Computed values

compound & symmetry & system & functional & remark & result & measured \\
\hline
molybdenum ditelluride & - & 2D form & rSCAN & - & valence band maximum below the vacuum level 5.12 eV & - \\
CdSnO3 & R32 & -1.5% biaxial strain in the (11-20) plane & MACE-MPA-0+D3(BJ) (machine-learned potential) & - & ΔE vs. the undeformed cell 3.626 meV/atom; avg. in-plane stress (+ = tension) -3.027 GPa & - \\
bismuth oxyselenide & I4/mmm, no. 139 & -2.4% uniaxial deformation along [001], cell otherwise fixed & HSE06@PBE & - & computed bandgap 1.16 eV & - \\
MgGeN2 & R3m & +2% biaxial strain in the (0001) plane, other dimensions held & PET-OMAD-S (machine-learned potential) & - & lowest zone-center optical phonon frequency (negative if imaginary) 155.9 cm⁻¹ & - \\
LuTaO4 & C2 & - & PBE & - & configurational energy (P2/c ordering taken as zero) 63.89 meV/atom & - \\
Fe$_{4}$Y$_{3}$Zn$_{4}$ & I$\bar{4}$3m, no. 217 & - & PBE & - & a 7.423 Å & - \\
rock-salt PbSe & Fm-3m & - & PBE & - & computed smallest direct gap 0.439 eV & smallest direct gap = 0.29 eV (rocksalt, 300 K) \\
antimony(III) telluride & R$\bar{3}$m, no. 166 & under 1 GPa & PBE+D3(BJ) & - & a 4.247 Å; c-axis length 29.54 Å; volumetric mass density 6.763 g/cc; mean NN distance 3.023 Å; shortest Te–neighbor distance in the first coordination shell 2.995 Å; maximum first-shell Te–neighbour separation r$_{max}$ 3.133 Å & Sb2Te3 (R-3m) at ambient pressure: a = 4.26, c = 30.44 Å; Sb2Te3 (tetradymite, R-3m) at ambient pressure: density = 6.44 g/cm³ \\
Ga$_{5}$In$_{2}$P$_{7}$ & R3m, no. 160 & - & PBEsol & - & effective mass of electrons 0.10 m_e & - \\
KO$_{6}$ScSn$_{2}$ & Pmm2, no. 25 & - & MACE-MPA-0 (machine-learned potential) & without LO-TO splitting & ω$_{max}$(Γ) 696 cm⁻¹ & - \\
PbAl4 & R-3m & - & PBE & - & volumetric mass density 5.078 g/cc; mean NN distance 2.875 Å; a 3.149 Å; c-axis length 36.00 Å; average nearest-neighbor distance at the 12-coordinate Pb site 3.241 Å & - \\
wurtzite HgTe & P63mc & on the lattice of CdTe & PBEsol & without LO-TO splitting & ω$_{max}$(Γ) 141 cm⁻¹ & HgTe (zinc blende, F-43m): highest zone-centre phonon = 116 cm⁻¹ (film, 1.5 K, resonant Raman scattering) \\